compound & symmetry & system & method & mean atomic volume [Å³/atom] & experimental value \\
\hline
Cs2SnBr2I4 & Imm2 & - & PET-OMAD-S (machine-learned potential) & 40.7 & - \\
lithium tantalate (LiTaO3) & P4/mbm & - & MACE-MPA-0 (machine-learned potential) & 11.7 & LiTaO3 (R3c): volume 10.56 Å³/atom (diffraction) \\
NbMoN2 & P-3m1 & P = 5 GPa & DFT-r2SCAN & 10.3 & - \\
NaTlSe2 & I-4m2 & - & DFT-PBEsol & 25.0 & - \\
NaLi2CuO2 & I4mm & under biaxial strain of +3% in the (001) plane & SevenNet-l3i5 (machine-learned potential) & 12.6 & - \\
VMoN2 & P-3m1 & - & DFT-PBEsol & 9.1 & - \\
MoNbCN & R3m & - & DFT-PBEsol & 10.5 & - \\
Cu2ZnSnS4 & I-42m & +0.8% biaxial strain in the (001) plane & DFT-PBE & 20.6 & unstrained Cu2ZnSnS4 (I-4): volume 20.02 Å³/atom (293 K, diffraction) \\
ZrTiSe4 & P-4m2 & - & DFT (LDA) & 21.5 & ZrTiSe4 (P2/m): volume 23.13 Å³/atom (diffraction) \\
Ni3S4 & Fd-3m & - & PET-OMat-S (machine-learned potential) & 15.0 & volume 16.05 Å³/atom (diffraction) \\
hcp Cu & P63/mmc & - & DFT (LDA) & 11.0 & Cu (Fm-3m): volume 11.81 Å³/atom (diffraction) \\
PdCdGa4Bi4 & C222 & P = 4.5 GPa & DFT-PBEsol & 23.0 & - \\
CoNiAu2Sn4 & C2/m & under biaxial strain of -4.5% in the (001) plane & DFT-r2SCAN & 18.8 & - \\
SnGe5Se6 & Pm & +0.5% biaxial strain in the (001) plane & PET-OMat-S (machine-learned potential) & 25.0 & - \\
LiCdH2 & P4/mmm & P = 2.5 GPa & vdW-DF-cx & 11.0 & - \\
HfMoO5 & Pm & under biaxial strain of -1.5% in the (001) plane & DFT-PBE & 13.7 & - \\
WMoN2 & P-6m2 & - & DFT-PBEsol & 9.9 & - \\
In2SSe2 & P3m1 & - & PBE+D3(BJ) & 24.5 & - \\
nickel thiophosphate (NiPS3) & C2/m & - & PET-OMat-S+D3(BJ) (machine-learned potential) & 17.8 & - \\
FeB-type titanium monoboride & - & - & CHGNet 0.3.0 (machine-learned potential) & 10.7 & volume 10.67 Å³/atom (diffraction) \\
Sr2NbTiO6 & P4/mmm & +3% biaxial strain in the (001) plane & DFT-PBEsol & 13.0 & - \\
La2GaAlO6 & P4/mmm & - & DFT-PBEsol & 11.2 & - \\
BeAl & P-6m2 & - & rev-vdW-DF2 & 12.8 & - \\
Si7C & C2/m & under biaxial strain of +0.75% in the (001) plane & Tersoff (force field) & 17.3 & - \\